Calculated properties

Formula & Space group & Case & Functional & Result & measured \\
\hline
HfZrO$_{4}$ & No. 12 & (010) plane strained biaxially by +1% & MACE-MPA-0 (machine-learned potential) & volume 11 Å³/atom & - \\
VNiAg & No. 44 & - & GGA-PBE & volume 14 Å³/atom & - \\
anatase-type SnO$_{2}$ & - & +2% axial strain in the [001] direction & PBE0@PBE & calculated energy gap 4.1 eV & unstrained SnO2 (P42/mnm): band gap = 3.5 eV (approximate) \\
V$_{2}$RuFe & No. 123 & (100) plane strained biaxially by +0.8% & GGA-PBEsol & volume 12 Å³/atom & - \\
HfSiTe & No. 129 & - & LDA & volume 20 Å³/atom & volume = 21.84 Å³/atom (diffraction) \\
HfNb2CN2 & Imm2 & +1.2% uniaxial strain along [010] & GGA-PBEsol & d$_{max}$ from C to its first coordination shell 2.229 Å; strain averaged over the two transverse directions -0.251 % & - \\
GeSnSe$_{4}$ & - & freestanding sheet & LDA & ionization potential 5.9 eV & - \\
In & No. 221 & - & PW91 & D(E) averaged from about 0.2 eV below to about 0.2 eV above E$_{F}$ 0.577 states/eV per atom & - \\